Task: estimate the r2SCAN result for Fe5Ni3 (Cmmm).
Answer: magnetization M 2.05 μB/atom
As measured, Fe0.625Ni0.375 (alloy) has a saturation moment per atom of 1.914 μB (2 K, mean moment, mainly fcc).

Q: What does r2SCAN+D4 give for a (110)-oriented surface of Ta3S2 (No. 139)?
A: The workfunction is 3.96 eV.

Q: What does r2SCAN+rVV10 give for a (0001)-oriented surface of CuSbP2Te6 (No. 148)?
A: The surface formation energy is 0.15 J/m².

Task: estimate the PBEsol result for B35 CoSn.
Answer: calculated band gap 0.00 eV
Experiment gives it a band gap of 0 eV (metallic, no gap).

Task: estimate the r2SCAN result for the (0001) surface of ZrTi2C2 (R-3m).
Answer: surface formation energy 1.70 J/m²

Task: estimate the r2SCAN result for a (114)-oriented surface of Nb3Tc (No. 123).
Answer: surface formation energy 2.85 J/m²

Q: What does r2SCAN give for Ca6TiO8 (No. 225)?
A: The surface V_O formation energy is 6.18 eV.

Task: estimate the r2SCAN+rVV10 result for cubic CaHfO3.
Answer: average volume per atom 13.5 A^3/atom

Task: estimate the r2SCAN result for SrSn3Se4 (No. 6).
Answer: electronic dielectric permittivity ε_el (r2SCAN meta-GGA) 13.34

Q: What does r2SCAN, against HSE06's band edges give for a W_Si center in Zn2SiO4-IV?
A: The donor transition level below the conduction band minimum is 0.80 eV and the depth of the defect's deepest level from the nearer band edge is 1.39 eV.

Task: estimate the r2SCAN result for Ni3Cu2Al (No. 164).
Answer: B_0 188 GPa

Task: estimate the r2SCAN result for CdUO4 (Cmmm).
Answer: average volume per atom 14.2 A^3/atom
In experiments on it, the volume is 14.09 Å³/atom (diffraction).